Calculations on gaseous CF2I (name: difluoroiodomethyl radical) with r²SCAN-D4//ωB97X-D3(BJ) yield an adiabatic IP of 8.17 eV.

With r2SCAN meta-GGA, we obtain for an O atom (bonded to 2 Ga and 1 Zn at 1.82 to 2.05 Å) in a-InGaZnO (In:Ga:Zn = 5:1:3) (quenched structure 2, no defects) (remark: such values missed their lab check; a learned potential made the glass) a ¹⁷O C_Q of 5.73 MHz and an electric-field-gradient (EFG) asymmetry η of 0.38.

Calculations on CH₃NHCH* dissociation to CH₃NHC* + H* at the (101̄1) surface of ruthenium with optB88-vdW//rev-vdW-DF2 (remark: the same calculation in rev-vdW-DF2 missed its lab check) yield an energy barrier for the surface reaction from the adsorbed initial state of 0.43 eV.

With r2SCAN meta-GGA, we obtain for a Zn atom (bonded to 5 O; to 4 O without the defect; 3.74 Å from the defect) at an O vacancy (charge +2; the missing O was bonded to 1 In and 2 Ga; nearest metals Ga at 1.9 Å, Ga at 2.2 Å, In at 2.3 Å, Zn at 2.8 Å and Zn at 2.9 Å) in InGaZnO₄ (amorphous) (remark: such values missed their lab check; a learned potential made the glass) a ⁶⁷Zn quadrupolar coupling constant C_Q of 7.8 MHz and an electric-field-gradient (EFG) asymmetry η of 0.78.

Calculations on HBr on a C54 TiSi₂(131) surface terminated by both Si and Ti atoms (indexed with a < b < c) with optB88-vdW//rev-vdW-DF2 (remark: the same calculation in rev-vdW-DF2 missed its lab check; some starts fell apart, so it may be short-lived) yield a binding energy to the surface (negative if bound) of -0.24 eV.

With PBE0-D3(BJ), we obtain for the gas-phase reaction MoO2Cl2 + HF → MoO2FCl + HCl a size of the imaginary frequency along the reaction coordinate at the transition state of 501 1/cm, a RTS(F-H) for bond breaking of 1.274 angstrom, a RTS(Mo-Cl) for bond breaking of 2.606 angstrom, a transition-state Cl-H bond length (bond being formed) of 1.442 angstrom and a transition-state Mo-F bond length (bond being formed) of 2.045 angstrom.

With RPBE//rev-vdW-DF2, we obtain for CH₂CHN on Al/Ni-terminated NiAl(110) (remark: the same calculation in rev-vdW-DF2 missed its lab check) a formation energy relative to CH₄(g), NH₃(g) and H₂(g) of 3.47 eV.

Calculations on the reaction Ru(EtCp)2 → C14H17Ru* + H* (by C-H scission; Ru(EtCp)2 = bis(ethylcyclopentadienyl)ruthenium) at a full inhibitor layer of acetic acid (bound by AcOH → C2H3O* + O* + ½ H2; 3.9 per nm²), less one molecule per cell, on bare Mo(110) surface (1.54 nm² supercell, gas pressure 10 Pa) with transition-state theory on optB88-vdW//r²SCAN+rVV10 (remark: not checked against measurements; assumes that the H is carried off; with estimated vibrations) yield a log10(r_net / s⁻¹) per site at 150 °C, competing reactions neglected of 2.8, a log10(r_net / s⁻¹) per site at 250 °C, competing reactions neglected of 2.7 and a log10(r_net / s⁻¹) per site at 350 °C, competing reactions neglected of 2.1.

Calculations on the Co(CO)₃(NO)* fragmentation step giving Co(CO)₂(NO)* + CO* on a CoAl(110) slab with an Al/Co mixed termination with r²SCAN+rVV10//rev-vdW-DF2 (remark: the same calculation in rev-vdW-DF2 missed its lab check; the slab's lower magnetic state isn't used) yield an energy barrier for the surface reaction from the adsorbed initial state of 0.08 eV and an Ea,app (from the gas-phase reactant) of -3.12 eV.

With r2SCAN meta-GGA, we obtain for a defect pair of a vacancy on the In sublattice and F at the O position (V_In–F_O) in cubic In₂O₃ (charge -2, on the In site with 6 O at 2.18 Å, atom: O with 3 In at 2.04 to 2.13 Å, 2.4 Å from the defect) a ground-state partial charge on oxygen from Bader analysis of -1.25 e and a defect-induced change in the Bader charge on oxygen of 0.04 e.

With transition-state theory on r²SCAN+rVV10, we obtain for the reaction BuSH → SBu* + H* (by S-H scission, opening one of the surface's Si-Si bonds; BuSH = butanethiol) on H-terminated Si(110) (one H per top-layer Si atom) (1.25 nm² supercell, gas pressure 10 Pa) (remark: this method missed its lab check on sticking probabilities) a log10 of the pre-exponential factor for the reaction from the adsorbed state in s⁻¹ at 250 °C of 11.6 and a common logarithm of the forward reaction rate coefficient (per second, from the adsorbed state) at 250 °C of -4.6.

With HSE06 ΔSCF on r²SCAN+rVV10 geometries, we obtain for a C atom (in a molecule with no bond to the surface; bonded to 2 C; one of 2 alike) of intact adsorbed 3-hexyne on α-cristobalite SiO2(101) with 4.9 single silanols per nm² (coverage 0.61 per nm²) (remark: not checked against measurements) a core-level C 1s binding-energy shift (relative to C bonded to 2 C in gaseous hexyne) of 0.13 eV.

With HSE06 hybrid DFT, we obtain for hydrogen interstitial close to the amorphous ZrO₂/amorphous SiO₂ interface (distance to interface 1 = 1.3 Å, in a-SiO₂, CN(O) = 1 at q = +1, CN(Si) = 1 at q = -1) (remark: one site in one model; its depth differs with its charge) a net spin moment, q = -1 of 0.00 μ_B, a shortest bond distance from the H atom, to a neighbouring Si, charge state -1 of 1.435 angstrom and an IAO charge on the hydrogen atom (q = -1) of -0.16 e.

Calculations on the reaction Hf(OtBu)4 → C16H35HfO4* + H* (by C-H scission; Hf(OtBu)4 = tetrakis(tert-butoxo)hafnium) at a full inhibitor layer of trimethoxy(propyl)silane (bound by Si(nPr)(OMe)3 → SiC5H13O2* + CH2O* + ½ H2; 2.0 per nm²), less one molecule per cell, on bare W(110) (1.48 nm² cell, gas at 10 Pa) with transition-state theory on rev-vdW-DF2//r²SCAN+rVV10 (remark: not checked against measurements; assumes that the H is carried off; the reference layer relaxed to a lower form; with estimated vibrations) yield a log10(r_net / s⁻¹) per site at 150 °C, competing reactions neglected of -0.7, a log10(r_net / s⁻¹) per site at 250 °C, competing reactions neglected of -2.0 and a log10(r_net / s⁻¹) per site at 350 °C, competing reactions neglected of -2.8.

Calculations on polar orthorhombic (Pca21) HfO₂ with Ba on 3.12% of the cation sites and compensating vacancies on 1.56% of the O sites (Hf₃₁BaO₆₃ SQS (one configuration), (001) film strained biaxially by -3%, collective polarization reversal, anions crossing the cation planes, Pbcm-mediated) with DFT (PBEsol) (remark: not checked against measurements) yield an energy barrier for polarization reversal of 117.3 meV per formula unit, a relative energy of the reversed state (initial state = 0, dopants not redistributed) of -0.1 meV per formula unit and a ½ΔP on switching, c-axis component of 62.8 μC cm⁻².

With r²SCAN + SOC + Boltzmann transport with a constant mean free path, we obtain for ReAl₁₂ [Im3̄] (structure optimized with r2SCAN) (remark: the same calculation in r2SCAN missed its lab check) an apparent carrier conc. n_Hall at 295 K (from magnitude of avg. RH) of 0.646 ×10²² cm⁻³ and a Hall mobility per nanometre of carrier mean free path (T = 295 K) of 4.11 cm² V⁻¹ s⁻¹.

With rev-vdW-DF2, we obtain for MoO(OH)Br₂(ads) on Mo₃Si(110) with Si termination a largest Mo-O bond length inside the adsorbate of 2.18 angstrom and an intramolecular O–H bond length of the adsorbed species of 0.99 angstrom.

With CCSD(T)//ωB97X-D3(BJ), we obtain for gas-phase HfF₃(NH₃) fragmentation yielding HfF₃ and NH₃ (remark: not checked against measurements) a BDE at 0 K of 0.89 eV.

With HSE06-D3(BJ)//r²SCAN+rVV10, we obtain for the reaction Cl* + H* → HCl(g) (recombinative desorption) at the two atoms of one dimer (In-Cl and P-H) on otherwise clean InP(001) with the (2×4) mixed-dimer reconstruction (2.77 nm² surface cell) (remark: not checked against measurements) an energy of reaction to the separated products of 1.60 eV.

With r²SCAN with semicore states, we obtain for an O atom (bonded to 4 In at 2.10 to 2.52 Å) in a-InGaZnO (In:Ga:Zn = 10:1:1) (quenched structure 3, no defects) (remark: such values missed their lab check; a learned potential made the glass) a ¹⁷O C_Q of 2.69 MHz.

Calculations on the third intermediate in the aqueous cleavage of the Si-N bond of Si(NH2)F2-NH2 (a cluster model of silicon nitride) by water (3 further explicit waters, in pure water, associative path; at this point: adduct) with B3LYP-D4/C-PCM yield a length of the Si–N bond to the leaving group of 1.953 angstrom, an internuclear separation R(Si–O) of the new bond of 1.676 angstrom and a bond angle between the newly attached and departing groups of 86 degrees.

With RPBE, we obtain for CrB-type TaB an a of 3.3084 angstrom, a b-axis length of 8.7592 angstrom and a cell parameter along the c axis of 3.1794 angstrom. When TaB (Cmcm) is measured, a = 3.275, b = 8.66, c = 3.153 Å (on the paper's own axes).

Calculations on a Si atom (bonded to O and 3 C) of intact adsorbed SiMe3(OMe) on bare RuAl(110) (coverage 1.00 per nm²) with r²SCAN on r²SCAN+rVV10 geometries (remark: at best metastable, as a reacted form is lower) yield an initial-state Bader charge of Si (no core hole) of 2.89 e.

Calculations on the reaction Hf-O + H2O → Hf-OH + H-O of one molecule with one Hf-O bond in amorphous phase of Hf₂Si₂O₅N₂ (single 2.21 Å bond picked for low TS energy, attacked Hf 6-fold coordinated by O, leaving O 3-fold coordinated by Hf with its other bonds at 99° and 137° to this one) with transition-state theory on r²SCAN+rVV10 (remark: not checked against measurements; a learned potential made the glass; other bonds change too; may be several orders of magnitude too high; the search is unsure in glasses with a metal; the attacked bond doesn't fully break; no tunnelling or back reaction) yield a log10 of the first-order rate constant in s⁻¹ at 25 °C for a molecule adjacent to the bond of 1.3 and a log10 of the reaction rate per bond in s⁻¹ at 25 °C, in equilibrium with the gas at 1 bar of 1.3.